* SrBaI$_4$ [P2$_1$2$_1$2$_1$]: r2SCAN+rVV10 net magnetic moment μ 0.0 Bohr magnetons per atom
* HfLi$_2$Cs$_2$Te$_4$ [C222]: DFT-r2SCAN calculated smallest direct band-gap energy E$_g$,dir 2.39 eV
* CrPt$_2$O$_6$ [P4$_2$/mnm]: r2SCAN+U volume 10 Å³/atom
* TlZnPd$_2$ [I4/mcm]: DFT-r2SCAN calculated energy band gap 0.0 eV
* VLa$_2$CaO$_6$ [P2$_1$/c], double counting: following, kelvin: 1200: PBEsol+DMFT at 1200 K percentage of magnetic-ion-derived states at the poorer edge of the DMFT gap E$_g$, reported as 0 if E$_g$ is zero or set by a wide band 78 %
* B$_{11}$C$_{58}$N$_{11}$ [Pm]: r2SCAN+rVV10 area-normalized exfoliation energy 22.3 meV Å⁻²
* MgSb$_2$O$_6$ (magnesium antimonate) [P$\bar{3}$1m]: DFT-HSE06 calculated energy band gap 4.2 eV; vs experimental value: MgSb2O6 (P42/mnm): optical gap = 4.3 eV (powder, optical)
* NiO(OH) (nickel oxyhydroxide) [C2/c]: DFT-r2SCAN calculated energy band gap 0.7 eV; vs experimental value: NiO(OH) (phase not stated): optical gap = 1.75 eV (approximate, n-type, charged electrode material, optical absorption)
* Sc3Cu4Ge4 [Immm]: DFT-r2SCAN net magnetic moment μ 0.0 Bohr magnetons per atom
* GaNiEr [Pnma]: DFT-PBE K$_0$ 96 GPa
* ZnBaPF [P4/nmm]: PBEsol, at 300 K with vibrations finite-temperature volume V at 300 K (DFT-PBEsol, vibrations included) 19.95 Å³/atom; vs experimental value: volume = 20.42 Å³/atom (293 K, diffraction)
* Fe2CuBiPbS6 [Cm]: r2SCAN linear response, mean field Néel temperature in the mean-field approximation (linear response) 1214 K
* TaLaRa$_2$O$_6$ [R3]: r2SCANh volume 18 Å³/atom
* BeScSiP [P4/nmm]: DFT-r2SCAN D$_{calc}$ 3.21 g/cc, formation energy ΔE$_{cp}$ relative to the most competing phases 166 meV/atom, cohesive energy 4.65 eV/atom, electronic density of states at the Fermi level N(E$_F$) 0.14 per eV per atom
* KB$_2$F$_7$ [C2]: DFT-PBE volume 20 Å³/atom
* Fe$_4$Li$_5$Na$_3$O$_{12}$ [C2]: r2SCAN+U net magnetic moment μ 0.0 Bohr magnetons per atom